CaSrZr2O6 (I-42m), at 4 GPa by BEEF-vdW => computed E_g^dir 3.881 eV
In6P3AsSb2 (P3m1), -1% [0001] uniaxial strain by HSE06 hybrid DFT => computed band gap 0.00 eV
NbC (niobium carbide) (P-6m2) by PBEsol+DMFT => largest paramagnetic-state d-shell local moment at long times 0.071 μB, instantaneous d-shell moment (maximum over sites) 1.660 μB, quasi-particle mass in units of the bare band mass 1.082
Bi4S3Te3 (Cm) by HSE03 => computed band gap 0.62 eV [expt.: Bi2Te1.5S1.5 (alloy, R-3m): band gap 0.2 eV (ARPES at 10-80 K)]
V3Cr4 (R-3) by DFT (PBEsol) => formation energy per atom -0.09 eV atom⁻¹
CoSnBr6 (R-3) by HSE06 hybrid DFT => m_e* 0.45 m_0
Cd5SSe3Te (I4mm) by MACE-MPA-0 (machine-learned potential) => average volume per atom 24.4 Å3/atom
Ca5Ga2P4 (Cmce), P = 6 GPa by r2SCAN meta-GGA => average volume per atom 23.9 Å3/atom
Mg4PtPd2Ag (R-3m) by PET-OMat-S (machine-learned potential) => lowest zone-center optical phonon frequency (negative if imaginary) 65.44 cm^-1
Ba2MnVO6 (Fm-3m), P = 10 GPa by r2SCAN meta-GGA (remark: doubtful) => lattice parameter a 7.702 angstrom, ρ 6.928 g/cm^3, mean nearest-neighbor separation 2.085 angstrom, ⟨d_NN⟩ (V site, 6-fold coordination) 1.925 angstrom
Ti5WMn4 (P4/mmm), P = 4 GPa by MACE-MPA-0 (machine-learned potential) => average volume per atom 13.5 Å3/atom
ordered Hf1.5Ti0.5N (Amm2), ε_biax = -0.5% in the (001) plane by r2SCAN meta-GGA => lattice parameter a 3.177 angstrom, b-axis lattice constant 7.476 angstrom, cell length c 7.293 angstrom, ρ 11.72 g/cm^3, mean nearest-neighbor separation 2.160 angstrom, min. Ti–1NN distance 2.107 angstrom